* RhAuSn2 (P-3m1, #164): MACE-MPA-0 (machine-learned potential) mean atomic volume 21.3 A^3/atom
* fluorite-type AuIn2: PET-OMAD-S (machine-learned potential) mean atomic volume 23.3 A^3/atom [experiment: volume 22.91 Å³/atom (diffraction)]
* ordered InP0.8Sb0.2 (Imm2, #44), -1.2% biaxial strain in the (100) plane: DFT-r2SCAN mean atomic volume 27.0 A^3/atom
* β-MoNi4: r2SCAN+rVV10 mean atomic volume 11.2 A^3/atom [experiment: volume 11.66 Å³/atom (diffraction)]